Q: What does r2SCAN+rVV10 give for a two-dimensional crystal of monoclinic S2 Se2 Sn1 Zr1 (space group C2/m, no. 12) (1 layer thick)?
A: The calculated VBM–CBM gap is 0.34 eV.

Task: estimate the HISS result for orthorhombic Au1 La1 S2 (space group Pmma, no. 51).
Answer: calculated VBM–CBM gap 0.95 eV

Q: What does hybrid DFT (HSE06) give for a (110)-oriented surface of tetragonal Pt4 Rh4 V1 (space group I4/mmm, no. 139) (5.8 Å thick)?
A: The calculated VBM–CBM gap is 0.00 eV.

Task: estimate the BEEF-vdW result for a (101)-oriented surface of tetragonal Al2 Co5 Ti3 (space group P4/mmm, no. 123) (11.4 Å thick).
Answer: calculated VBM–CBM gap 0.00 eV

Task: estimate the DFT (PBEsol) result for Fe5W3B8 (space group C2).
Answer: calculated VBM–CBM gap 0.00 eV

Task: estimate the HSE12s result for a (010)-oriented surface of orthorhombic Ru1 Ti3 (space group Cmcm, no. 63) (4.4 Å thick).
Answer: calculated VBM–CBM gap 0.00 eV

Q: What does HSE06+D3(BJ) give for ZrV2SnSe8 (space group C2) (remark: doubtful: the cells may differ in a second way, such as a distortion that only some of them made, so their differences needn't come from the stated change)?
A: The calculated VBM–CBM gap is 0.00 eV.

Q: What does hybrid DFT (HSE06) give for orthorhombic Cs1 P1 S3 (space group Immm, no. 71)?
A: The calculated VBM–CBM gap is 3.10 eV.

Q: What does hybrid DFT (HSE06) give for Sr2CuFeO3S (space group P4/nmm) (remark: doubtful: a reported test of magnetic order or of stability may not show what is said of it)?
A: The calculated VBM–CBM gap is 1.43 eV.

Q: What does HSE12 give for a (100)-oriented surface of tetragonal Ga1 La1 O4 Sr1 (space group I4mm, no. 107) (5.8 Å thick)?
A: The calculated VBM–CBM gap is 3.85 eV.

Task: estimate the HISS result for a (010)-oriented surface of monoclinic As1 Ga2 In3 Sb4 (space group Cm, no. 8) (8.9 Å thick).
Answer: calculated VBM–CBM gap 1.44 eV

Q: What does DFT-LDA give for monoclinic Bi1 O2 (space group C2/c, no. 15)?
A: The calculated VBM–CBM gap is 1.28 eV.
In the lab, it shows an optical gap of 2.0 eV (at an unstated temperature).

Q: What does hybrid DFT (HSE06) give for a (11-20)-oriented surface of trigonal Fe1 V2 (space group P-3m1, no. 164) (8.1 Å thick)?
A: The calculated VBM–CBM gap is 0.00 eV.

Task: estimate the hybrid DFT (HSE06) result for the (001) surface of Nb10Mo (space group C2/m) (18.5 Å film).
Answer: calculated VBM–CBM gap 0.00 eV

Q: What does HSE12s give for tetragonal Al1 In4 Ti5 (space group P4/mmm, no. 123)?
A: The calculated VBM–CBM gap is 0.00 eV.

Q: What does r2SCAN+rVV10 give for a (001)-oriented surface of tetragonal Al1 Ge1 Sc1 (space group I4/mmm, no. 139) (13.7 Å thick)?
A: The calculated VBM–CBM gap is 0.00 eV.

Q: What does DFT (r2SCAN) give for a (001)-oriented surface of monoclinic C2 Ti2 V1 (space group C2/m, no. 12) (5.5 Å thick)?
A: The calculated VBM–CBM gap is 0.00 eV.

Task: estimate the hybrid DFT (HSE06) result for a (010)-oriented surface of orthorhombic Ga5 Ge1 (space group Cmmm, no. 65) (6.0 Å thick).
Answer: calculated VBM–CBM gap 0.00 eV

Q: What does r2SCANh give for CaYAgTe3 (space group Cmcm)?
A: The calculated VBM–CBM gap is 1.52 eV.

Task: estimate the hybrid DFT (HSE06) result for a (100) film of SrPd2InSn (about 9 Å thick (on the ordered crystal's own axes)).
Answer: calculated VBM–CBM gap 0.00 eV

Task: estimate the DFT (r2SCAN) result for HfZr3Nb2V2N8 (space group P1).
Answer: calculated VBM–CBM gap 0.00 eV

Task: estimate the optPBE-vdW result for tetragonal Cu1 Fe1 Pd2 (space group P4/mmm, no. 123).
Answer: calculated VBM–CBM gap 0.00 eV

Task: estimate the hybrid DFT (HSE06) result for orthorhombic Pb3 S1 Sn2 Te4 (space group Imm2, no. 44).
Answer: calculated VBM–CBM gap 0.79 eV

Q: What does DFT (PBEsol) give for a (010)-oriented surface of orthorhombic C4 Fe1 Sc3 (space group Immm, no. 71) (10.8 Å thick)?
A: The calculated VBM–CBM gap is 0.00 eV.
Experimentally, bulk C4 Fe1 Sc3 (Immm) has a band gap of 0 eV (a metal, no gap).

Q: What does HISS give for a (010) film of TiPd (about 11 Å thick (on the ordered crystal's own axes), with Au for the outermost Pd)?
A: The calculated VBM–CBM gap is 0.00 eV.

Q: What does DFT-LDA give for a (110)-oriented surface of zinc blende BP (4.8 Å thick)?
A: The calculated VBM–CBM gap is 0.00 eV.
Experimentally, bulk BP (F-43m) has a band gap of 2.02 eV.

Q: What does hybrid DFT (HSE06) give for tetragonal Hg4 Mg1 S4 Te1 (space group I-4m2, no. 119)?
A: The calculated VBM–CBM gap is 0.36 eV.

Q: What does vdW-DF3-opt1 give for a (11-20)-oriented surface of trigonal Ba1 Ca1 Cu2 Si2 (space group P-3m1, no. 164) (8.2 Å thick)?
A: The calculated VBM–CBM gap is 0.00 eV.

Task: estimate the DFT (r2SCAN) result for BaIrIn2 (space group Cmcm).
Answer: calculated VBM–CBM gap 0.00 eV

Q: What does hybrid DFT (HSE06) give for orthorhombic Ag1 Bi4 Li3 O8 Se4 Zr2 (space group C222, no. 21)?
A: The calculated VBM–CBM gap is 1.92 eV.

Task: estimate the HSE12 result for a sheet of WSTe (space group Pmma) (3 layers).
Answer: calculated VBM–CBM gap 1.66 eV

Task: estimate the DFT (PBEsol) result for orthorhombic Hg1 Se2 Tl2 (space group Pbam, no. 55).
Answer: calculated VBM–CBM gap 0.31 eV